| Compound | Symmetry | Functional | Volume [Å³ per atom] | measured |
|---|---|---|---|---|
| Cu3Au-type TiZn3 | - | r²SCAN | 14.6 | volume = 15.20 Å³/atom (diffraction) |
| CsB2F7 | C2 | GGA-PBE | 20.2 | - |
| NaWF6 | C2/m, No. 12 | r²SCAN+U | 16.7 | - |
| RbPdAuCl4 | P-1, No. 2 | r²SCAN | 27.9 | - |
| CmHfTa3C5 | R3m, No. 160 | r²SCAN | 12.2 | - |
| ScZn3P3 | R3m, No. 160 | r²SCAN+rVV10 | 18.0 | - |
| Rh5Be4Si | R-3m, No. 166 | r²SCAN | 10.9 | - |
| Y4InN5 | R-3m, No. 166 | r²SCAN | 14.2 | - |
| Mn2GeO4 | I-42d, No. 122 | r²SCAN+U | 13.2 | - |
| Lu2ThPt2 | R-3, No. 148 | r²SCAN | 23.8 | - |
| Mn4IrPt3 | I4/mmm, No. 139 | GGA-PBE | 14.3 | - |
| Li2MgSi | F-43m, No. 216 | HSE06 | 15.9 | - |